Simulation summary

Crystal & Space group & Method & ΔH_f [eV per atom] & measured \\
\hline
hexagonal SrNb₃O₆ (strontium niobium oxide) & P6̄ & r2SCAN & -2.80 & - \\
triclinic BiSbO₂S & P1̄ & r2SCAN+D4 & -1.07 & - \\
orthorhombic perovskite LaCrO₃ & - & r2SCAN+U & -3.20 & formation enthalpy = -1536 kJ/mol (298.15 K, from solid-state cell emf measured at 875-1175 K) \\
orthorhombic Ta₂NiTeSe₄ & Cmcm & r2SCAN+rVV10 & -0.74 & - \\